## chalcopyrite Ga$_2$PAs
HSE06@PBE results
computed band gap: 2.0 eV
observed: Ga2PAs (alloy, F-43m): band gap = 2.0 eV (300 K)

## (100) β-GaAlO$_3$ surface, film thickness 11.5 Å
DFT-LDA results
average nearest-neighbor distance ⟨d$_{NN}$⟩: 1.829 Å
slab thickness between the outermost nuclei: 9.746 Å
minimum atomic pair distance r$_{min}$: 1.799 Å

## Na$_2$BiSbO$_4$ (space group C2, #5)
DFT (PBE) results
mean interatomic distance between bismuth and its 4 nearest neighbouring atoms: 2.249 Å
mean interatomic distance between antimony and its 4 nearest neighbouring atoms: 2.121 Å

## Ca2AgZn (space group Amm2)
PET-MAD-S 1.6 (machine-learned potential) results
remark: without LO-TO splitting
highest phonon wavenumber at q = 0 (without LO–TO splitting): 174 cm⁻¹

## In$_3$GaSe$_3$S (space group Cm, #8)
PBE+D4 results
m$_h$* (harmonic average over directions): 0.175 m0

## bcc elemental iron (space group Im-3m, #229)
RPBE results
D(E) averaged from about 0.4 eV below to about 0.4 eV above E$_F$: 0.957 states/eV per atom
spin polarization near the Fermi level: 22.31 %
max. atomic spin moment m$_s$: 2.298 μ_B
observed: ordered moment = 2.175 μB (α, for Fe, 300 K, spin moment)

## In4AlGaP4As2 (space group Cm)
PET-OMAD-S (machine-learned potential) results
bulk modulus B$_0$: 64 GPa

## Sn3ZnO4 (space group P-1)
DFT (PBEsol) results
unit-cell edge length a: 5.943 Å
unit-cell edge length b: 5.985 Å
c-axis length: 7.946 Å
mass density: 5.883 g/cm3
average nearest-neighbor distance ⟨d$_{NN}$⟩: 2.087 Å
mean interatomic distance between zinc and its 4 nearest neighbouring atoms: 2.003 Å

## (001) rock-salt titanium(III) nitride surface (space group Fm-3m, #225), film thickness 18.9 Å
DFT (PBE) results
remark: doubtful: it includes the strain energy of another functional's geometry
specific surface energy: 1.1 J/m^2

## RuRh (space group R-3m, #166), neutral oxygen interstitial, 32-atom supercell
DFT (PBEsol) results
D(E) averaged from about 0.4 eV below to about 0.4 eV above E$_F$: 1.083 states/eV per atom

## ScGe2SbTe5 (space group P3m1)
r2SCAN meta-GGA results
remark: doubtful: it includes the strain energy of another functional's geometry
formation energy per atom: -0.4 eV/atom

## Pt$_3$NiAl$_4$ (space group R3, #146)
DFT (PBEsol) results
unit-cell edge length a: 6.807 Å
c-axis length: 8.312 Å

## Zn$_2$SSe (space group P6$_3$mc, #186), nitrogen replacing sulfur, substituted fraction x = 1/8
DFT (PBE) results
unit-cell edge length a: 3.893 Å
c-axis length: 12.93 Å
average bond length at the dopant site (4 nearest neighbors): 1.994 Å
relative change in mean atomic volume: -3.175 %

## (100) theta-aluminium oxide surface (space group C2/m, #12), film thickness 11.6 Å
DFT (PBE) results
conduction band minimum below the vacuum level: 2.6 eV
observed: Al2O3 (phase not stated): electron affinity = 1.92 eV

## GeBi2Te4 (space group R-3m), neutral Cu interstitial, 28-atom cell, from the pure elements
r²SCAN+rVV10 results
ΔE$_f$: 1.1 eV

## CaAl2PbSi (space group P3m1), (11-20) surface, 8.7 Å film
PBE+D3(BJ) results
remark: doubtful: it includes the strain energy of another functional's geometry
specific surface energy: 0.8 J/m^2

## HfZr$_3$O$_8$ (space group Amm2, #38), neutral oxygen monovacancy (site 1 of 6), 24-atom supercell
DFT (PBE) results
computed maximum gap around the Fermi energy: 2.814 eV
computed gap between the highest occupied and lowest unoccupied levels: 1.122 eV

## TiIrO$_4$ (space group Pmmm, #47), phosphorus replacing oxygen (next to 1 Ir and 2 Ti), substituted fraction x = 1/16
r2SCAN meta-GGA results
remark: doubtful: it includes the strain energy of another functional's geometry
energy of substitution: 6.1 eV

## ZrTi$_2$N$_3$ (space group I4/mmm, #139), molybdenum replacing zirconium, substituted fraction x = 1/5
SCAN results
D(E) averaged from about 0.4 eV below to about 0.4 eV above E$_F$: 0.396 states/eV per atom

## beta-trisilicon tetranitride (space group P6$_3$/m, #176)
PW91 results
remark: doubtful: it includes the strain energy of another functional's geometry
formation energy per atom: -1.1 eV/atom
observed: formation enthalpy = -828 kJ/mol (powder, 298.15 K, fluorine combustion calorimetry)

## TaNbC2 (space group C2/m), (010) surface, 7.9 Å film
r2SCAN meta-GGA results
workfunction: 3.8 eV

## (110) Heusler TiAlRu$_2$ surface, film thickness 8.5 Å
PET-OMAD-S (machine-learned potential) results
specific surface energy: 2.6 J/m^2

## TaWMo2Se8 (space group Pmm2), neutral Se vacancy (site 1 of 4), 24-atom cell, from the pure elements
PBE+D3(BJ) results
ΔE$_f$: 3.3 eV

## (110) zinc-blende gallium bismide surface, film thickness 4.6 Å
PBE+D3(BJ) results
conduction band minimum below the vacuum level: 3.8 eV

## (110) chalcopyrite CGSe surface (space group I-42d, #122), film thickness 8.0 Å
r²SCAN+D3(BJ) results
conduction band minimum below the vacuum level: 3.8 eV
observed: CuGaSe2 (I-42d): electron affinity = 4 eV

## (10-10) w-boron nitride surface (space group P6$_3$mc, #186), film thickness 13.2 Å
DFT (PBEsol) results
computed band gap: 3.8 eV
observed: bulk BN (h-BN, P63/mmc): band gap = 6.1 eV

## (111) L12 Pt$_3$Mn surface (space group Pm-3m, #221), film thickness 11.3 Å
RPBE results
magnetic moment: 1.1 μB per atom

## B2 ruthenium monoaluminide, neutral ruthenium monovacancy, 32-site supercell, μ_Al at the Al-rich limit
r2SCAN meta-GGA results
ΔE$_f$: 0.2 eV

## Lu2LaIn5Ga4 (space group Pmm2), neutral La-on-In antisite (site 5 of 5), 24-atom cell, from the pure elements
DFT (PBEsol) results
ΔE$_f$: 0.7 eV

## tetragonal NbZrHfVO8 (space group I-4, no. 82)
LAK results
max. atomic spin moment m$_s$: 1.835 μ_B

## HfZrSi$_2$O$_8$ (space group I-4m2, #119), bismuth replacing silicon (site 1 of 2), substituted fraction x = 1/6
MACE-MPA-0 (machine-learned potential) results
energy of substitution: 8.6 eV

## Td-tungsten(IV) telluride, two-dimensional crystal, layer count 3
DFT-LDA results
D(E) averaged from about 0.2 eV below to about 0.2 eV above E$_F$: 0.213 states/eV per atom